DFT results

gallium aluminum indium antimonide (Ga4AlIn3Sb8) [R3m] / LDA / formation energy -0.09 eV/atom
Sb8Se6Te3S3, sheet / PBEsol+D3(BJ) (remark: doubtful: it includes the strain energy of another functional's geometry) / energy of mixing from Sb4Se3Te3 and Sb4Se3S3 as such sheets 8.988 meV/atom
monoclinic indium germanate, (110) surface, film thickness 16.0 Å / optB86b-vdW / calculated smallest direct gap 1.592 eV; vs lab value: bulk In2Ge2O7 (C2/m): band gap 4.43 eV
antimony(III) telluride (Sb2Te3) [R-3m], neutral Sb vacancy (V_Sb), Sb-rich environment, 35 atoms per supercell / PET-OMat-S+D3(BJ) (machine-learned potential) / formation energy 1.16 eV
rock-salt silver chloride, (001) surface, film thickness 10.9 Å / HSE03 / calculated smallest direct gap 3.564 eV; vs lab value: bulk AgCl (Fm-3m): smallest direct gap 5.15 eV (single crystal, direct transition at zone centre)
PdNi3 intermetallic [Pmmm] / GGA-PBEsol / density of states within about 0.2 eV of the Fermi level 1.655 states/eV per atom / mean Fermi velocity 2.203 10⁵ m/s / spin polarisation near the Fermi level -78.69 % / shear modulus (Hill average) 87.34 GPa / Young's modulus (Hill average) 231.0 GPa / largest spin moment on one atom 0.698 μB
IrMoO5 [Amm2], neutral Mo vacancy, under +1.2% of biaxial strain in the (001) plane (on the ordered crystal's own axes), 28-atom cell / GGA-PBE / density of states within about 0.4 eV of the Fermi level 0.477 states/eV per atom
hafnium zirconium oxide (HfZr7O16) [P1] / GGA-PBEsol / energy of mixing from HfO2 and ZrO2 in the Pbca structure 0.383 meV/atom
zinc cadmium oxide (ZnCd3O4) [Pm-3m] / GGA-PBE / volume 12.9 Å³/atom
In2Ga3N5 [C2] / PET-MAD-S 1.6 (machine-learned potential) / bulk modulus 166 GPa
NbWSe2Te2 [P3m1], Mo replacing W (Mo_W), 1 out of 4 / optB88-vdW (remark: doubtful) / density of states within about 0.4 eV of the Fermi level 0.455 states/eV per atom
α-tin monoselenide [Pnma], ultrathin sheet, N = 3 layers / rev-vdW-DF2 / calculated band gap 0.77 eV; vs lab value: SnSe (alpha phase monolayer, staggered black-phosphorus type, Pnma): band gap 2.12 eV (monolayer, film, 4.2 K, scanning tunneling spectroscopy)
WMoSe4 [P-6m2] / PBE+D3(BJ) / lattice constant a 3.277 Å / lattice constant c 12.75 Å
zirconium niobium fluoride (ZrNbF6) [Fm-3m], neutral Zr vacancy (V_Zr), 32 atoms per supercell, pure elements as reference / PET-MAD-S 1.6 (machine-learned potential) / formation energy 0.88 eV
hafnium nickel silicide (HfNi2Si2) [I4/mmm], (100) surface, film thickness 9.3 Å / r²SCAN / surface energy 2.42 J/m2
rhombohedral Bi [R-3m], (11-20) surface, 11.5 Å film / GGA-PBE / work function 4.22 eV; vs lab value: Bi (rhombohedral, R-3m): work function 4.4 eV (photoelectric)